First-principles data

Compound; Symmetry; System; Theory; Remark; Result; expt.
ordered PbSe₀.₅Te₀.₅; P4mm, #99; -; HSE06@PBE; -; computed band gap 0.68 eV; PbSe0.5Te0.5 (alloy, Fm-3m): band gap = 0.3 eV (300 K, optical gap)
ordered Hf₀.₆Ti₀.₄N; C2/m, #12; oxygen incorporated on the nitrogen sublattice (site 1 of 3), 1 in 15; DFT-PBE; -; substitution energy -1.34 eV; -
FeNiB₂(010); Pmc2₁, #26; 7.8 Å film; DFT-PBEsol; -; work function 5.17 eV; -
Zn₃S₂Se(010); Cc, #9; 11.4 Å film; PBE+D3; -; electron affinity 3.48 eV; -
ordered Sn₀.₅Ge₀.₅Se₀.₇₅S₀.₂₅; -; 2D sheet; rev-vdW-DF2; -; computed band gap 0.85 eV; -
ordered Mg₀.₅Zn₀.₅O; P3m1, #156; neutral magnesium on the zinc site, 36-atom cell, from the pure elements; DFT-PBEsol; -; defect formation energy -2.40 eV; -
orthorhombic NiGe(100); -; 7.9 Å film; DFT (LDA); -; work function 4.90 eV; -
GaAl₂N₃; P3m1, #156; neutral missing nitrogen atom (site 4 of 6), 48-atom cell, from the pure elements; PET-OMat-S (machine-learned potential); -; defect formation energy 4.54 eV; -
w-BN(112̄0); P6₃mc, #186; 6.4 Å film; DFT-PBE; -; surface energy 2.19 J/m²; -
La₃YO₆; P3m1, #156; neutral missing lanthanum atom (site 1 of 3), 40-atom cell; vdW-DF2; doubtful: the moment doesn't fit the electron count, so bands are partly filled on this k-mesh; "computed widest gap near the Fermi level 3.787 eV; computed gap between filled and empty levels 0.000 eV"; -
Bi₂InSbTe₆; -; neutral antimony on the tellurium site (next to 1 Bi and 2 In) in a sheet, 20-atom cell; PBE0@PBE; doubtful; electron affinity 4.88 eV; -
TiTaCN; R3m, #160; sulfur incorporated on the carbon sublattice, 1 in 7; DFT-PBE; -; density of states within about 0.4 eV of the Fermi level 0.390 states/eV per atom; -
TiNbSi₄; F222, #22; -; DFT-PBE; -; density of states within about 0.4 eV of the Fermi level 0.287 states/eV per atom; -
GeSb₂Se₄; R3m, #160; -; hybrid DFT (HSE06); doubtful; computed smallest direct gap 0.353 eV; -
SnS; Pnma, #62; -; PET-OMat-S (machine-learned potential); -; energy of formation -0.46 eV per atom; formation enthalpy = -0.5182 eV/atom (298 K)
ZrCuSn2; P4/nmm; -; PET-OMat-S (machine-learned potential); -; "elastic constant C44 40.85 GPa; Poisson's ratio (Hill average) 0.300; longitudinal speed of sound in a polycrystal 4.301 km/s; transverse speed of sound in a polycrystal 2.298 km/s; elastic Debye temperature 279.8 K"; -
Au₃Zn(111); Pm3̄m, #221; 4.6 Å film; DFT-PBE; doubtful: the k-mesh, or the interpolation on it, may be too coarse; density of states within about 0.2 eV of the Fermi level 0.458 states/eV per atom; -
GaBO₂S(010); Ima2, #46; 13.5 Å film; HSE06@PBE; -; ionization potential 7.01 eV; -
rock-salt PbSe(001); Fm3̄m, #225; 6.1 Å film; PET-OMat-S (machine-learned potential); -; surface energy 0.10 J/m²; -
HfZrSn2S8; Pm; sheet, 1 layer; rev-vdW-DF2; -; electron affinity 5.53 eV; -
Al₆PAs₅; P3m1, #156; neutral missing aluminum atom (site 1 of 6), 36-atom cell; DFT (LDA); -; "computed widest gap near the Fermi level 0.663 eV; computed gap between filled and empty levels 0.000 eV"; -
wurtzite CdTe(112̄0); P6₃mc, #186; 13.8 Å film; SCAN; -; ionization potential 5.55 eV; CdTe (F-43m): ionisation energy = 5.9 eV (photoemission threshold)
ordered Ga₀.₅Al₀.₅As; Pmn2₁, #31; -; PBEsol+D3; -; computed band gap 1.10 eV; -
YAlSi(110); Cmcm, #63; 11.2 Å film; DFT-PBE; -; surface energy 1.40 J/m²; -